Simulation summary

formula, space group, method, shear modulus μ [GPa], Young's modulus of elasticity [GPa], experiment
Ti12CsB6O6N6, "P-62m, No. 189", r2SCAN+rVV10, 63, 163, -
V2PtZnO8, "C2/m, No. 12", r2SCAN+U, 47, 120, -
Mn8Sb16O33, P1, r2SCAN+U, 21, 56, -
ordered Pt3In0.5Al0.5, "P4/mmm, No. 123", r2SCAN+rVV10, 81, 219, -
ZrSiSe, "I4/mmm, No. 139", r2SCAN+rVV10, 65, 160, -
monoclinic Lu2O3, -, r²SCAN, 77, 202, "Lu2O3 (Ia-3): Young's modulus = 204 GPa (powder, sonic resonance); Lu2O3 (Mn2O3 type, Ia-3): shear modulus = 69.31 GPa (polycrystal, 293 K, 96% dense, resonance)"
V4Li3B10F2, "R-3m, No. 166", PBEsol, 117, 285, -
α-As4S4, -, r2SCAN+rVV10, 8, 20, -